Task: estimate the r2SCAN result for F incorporated on the O sublattice (F_O) (site 3 of 4) in Sn3GeO8 [Pmmm, no. 47] (1-in-16 replacement).
Answer: lattice parameter a 3.178 Å, lattice constant b 6.614 Å, c-axis lattice parameter 6.756 Å, average nearest-neighbor distance at the 3-coordinate dopant site 2.173 Å and atomic volume change ΔΩ/Ω_0 3.151 %

Task: estimate the r2SCAN+D3(BJ) result for GeAsSe [Pnna, no. 52].
Answer: lattice parameter a 5.081 Å, lattice constant b 10.18 Å, c-axis lattice parameter 11.89 Å, crystal density 4.892 g cm⁻³, ⟨d_NN⟩ 2.392 Å and mean interlayer distance 5.946 Å
Measurements on it find a = 5.062, b = 10.117, c = 11.687 Å (diffraction, on the paper's own axes) and a density of 5.03 g/cm³ (X-ray density, X-ray diffraction).

Task: estimate the r2SCAN result for Cd incorporated on the In sublattice (Cd_In) in InAl2P2As [P3m1, no. 156] (11.1% Cd substitution).
Answer: lattice parameter a 3.991 Å, c-axis lattice parameter 9.940 Å, average nearest-neighbor distance at the 4-coordinate dopant site 2.552 Å and atomic volume change ΔΩ/Ω_0 -0.299 %

Task: estimate the PBE result for HgCdSeTe [R3m, no. 160].
Answer: lattice parameter a 4.566 Å and c-axis lattice parameter 22.28 Å